First-principles data

PbSe (P6₃mc, No. 186) was studied in M06-SX, where its calculated E_gap equals 0.4 eV. Measurements on PbSe (phase not stated) find a band gap of 0.27 eV (300 K, at L point).

MgCdSn4O6 (Pm) (+2% biaxial strain in the (001) plane) was studied in r2SCAN+D3(BJ), where its length of lattice vector a equals 5.781 Å, its lattice parameter b equals 4.046 Å, its c-axis lattice parameter equals 9.057 Å, its D_calc equals 5.547 g/cm³, its average nearest-neighbor distance ⟨dNN⟩ equals 2.088 Å and its shortest Mg–neighbor distance in the first coordination shell equals 1.933 Å.

Within MACE-MPA-0 (machine-learned potential), ordered RbKAgAs₀.₅P₀.₅ (P1, No. 1) (P1 order with 67% unlike pairs) is found to have a bulk modulus B0 of 20 GPa.

wurtzite ZnTe (P63mc) was studied in DFT-HSE06, where its calculated E_gap equals 2.2 eV. In the lab, ZnTe (P63mc) shows a band gap of 2.3 eV (nanostructure, micro-photoluminescence of single nanowires at room temperature).

Within SevenNet-l3i5 (machine-learned potential), Sc9Al3SO2 (P-3m1) is found to have a lowest ω_opt(Γ) (< 0 if imaginary) of 50.96 cm^-1.

Ta₄Al₂CN (P-3m1, No. 164) was studied in DFT-r2SCAN, where its electronic density of states near the Fermi level (within about 0.4 eV) equals 0.280 states/eV per atom.

CClN (Pmmn) (at 1.5 GPa) was studied in PBEsol+D3(BJ), where its calculated E_gap equals 4.8 eV.

Within DFT-PBEsol, YCu2AlGe (I4mm) (at 5 GPa) is found to have an atomic volume of 16 Å3/atom.

Within DFT-r2SCAN, SrAlGeH (P3m1, No. 156) is found to have a lowest ω_opt(Γ) (< 0 if imaginary) of 121.1 cm^-1.

Within DFT-PBEsol, HfTa2W8 (C2/m) is found to have a bulk modulus B0 of 273 GPa.

O'3-NaNiO₂ (C2/m, No. 12) (-0.75% biaxial strain in the (001) plane) was studied in DFT-r2SCAN, where its length of lattice vector a equals 5.285 Å, its lattice parameter b equals 2.807 Å, its c-axis lattice parameter equals 5.552 Å, its D_calc equals 4.893 g/cm³, its average nearest-neighbor distance ⟨dNN⟩ equals 1.996 Å and its shortest Na–neighbor distance in the first coordination shell equals 2.299 Å. In the lab, NaNiO2 (C2/m) shows a = 5.319, b = 2.845, c = 5.583 Å (Rietveld refinement of powder X-ray and neutron diffraction, on the paper's own axes). In the lab, unstrained NaNiO2 (monoclinic low-temperature form, C2/m) shows a density of 4.72 g/cm³.

Cd₄Mg₃S₂Se₅ (R3m, No. 160) (+2.4% biaxial strain in the (11-20) plane) was studied in DFT-HSE06, where its calculated E_gap equals 0.7 eV.

BiOF (R-3m) (+1.5% shear strain between [1-100] and [0001]) was studied in PBEsol+D3, where its calculated Eg (direct) equals 2.811 eV. In the lab, unstrained BiOF (P4/nmm) shows a band gap of 3.64 eV.

Nb₃B₄ (Immm, No. 71) (+0.8% biaxial strain in the (010) plane) was studied in DFT-r2SCAN, where its electronic density of states near the Fermi level (within about 0.2 eV) equals 0.277 states/eV per atom, its energy difference ΔE with respect to the unstrained lattice equals 2.331 meV/atom and its average in-plane stress (tensile positive) equals 4.580 GPa.

ZrSi₄C₅ (P3m1, No. 156) was studied in DFT-r2SCAN, where its me* equals 0.70 m0.

Within DFT-r2SCAN, Ba₂SiS₄ (Ama2, No. 40) (on the lattice of Sr2SiS4) (remark: doubtful) is found to have a harmonic mean of the directional hole effective masses of 0.743 m0.